Simulation summary

## RuFeCoGa (F4̄3m)
r2SCAN-L results
calculated VBM–CBM gap: 0.0 eV

## Ti6CuTe2 (P-62m)
hybrid DFT (HSE06) results
calculated VBM–CBM gap: 0.0 eV

## FePt2Pd6 (C2/m), +4.5% shear strain between [001] and [010]
hybrid DFT (HSE06) results
calculated VBM–CBM gap: 0.0 eV

## Nb3Ir (Pm-3n)
LAK results
calculated VBM–CBM gap: 0.0 eV
experiment: band gap 0 eV (a metal, no gap)

## rhombohedral BaTiO₃
hybrid DFT (HSE06) results
calculated VBM–CBM gap: 4.0 eV
experiment: BaTiO3 (perovskite, P4mm): band gap 3.3 eV (approximate)

## Sr2Au3Ag4 (Fmmm), on the lattice of Sr2Pd3Ag4
hybrid DFT (HSE06) results
calculated VBM–CBM gap: 0.0 eV

## Y3Ga3In2N8 (P2/m)
DD-RSH-CAM results
calculated VBM–CBM gap: 2.2 eV

## Ba₃RhC₃N₃ (P6₃/m), pressurized to 4 GPa
BEEF-vdW results
calculated VBM–CBM gap: 0.4 eV